Calculated properties

Compound, Symmetry, System, Theory, Atomic volume [A^3/atom], measured
ZnS, P6_3/mmc, -, PBEsol, 16.0, ZnS (P63mc): volume 19.81 Å³/atom (diffraction)
HfZrN2, P-6m2, +2.4% axial strain in the [0001] direction, vdW-DF-C09, 11.9, -
Sc2PbS4, Pnma, -, PBE, 21.9, volume 21.40 Å³/atom (diffraction)
TlBPAs, R3m, -3% isotropic strain within the (11-20) plane, PBE, 20.4, -
ZnSiN2, R3m, -1.2% isotropic strain within the (0001) plane, PET-OMat-S+D3(BJ) (machine-learned potential), 10.3, -
α-Li2O, -, -1.6% isotropic strain within the (111) plane, r2SCAN, 8.0, unstrained Li2O (Fm-3m): volume 8.18 Å³/atom (diffraction)
ZrTiO4, I-4m2, -1.5% uniaxial strain along [001], rigid-ion Morse (force field), 12.8, -
Al2PAs, P3m1, -, PBEsol, 21.7, -
YScSi2O7, C2, -, PBEsol, 12.1, -
LuIn3, Pm-3m, -, LDA+U, 22.3, volume 23.59 Å³/atom (diffraction)
AlN, Fm-3m, +1% biaxial strain in the (111) plane, r2SCAN, 8.4, unstrained AlN (P63mc): volume 10.43 Å³/atom (diffraction)
Cd4HgZnSe6, Cm, at 4 GPa, PET-MAD-S 1.6 (machine-learned potential), 26.0, -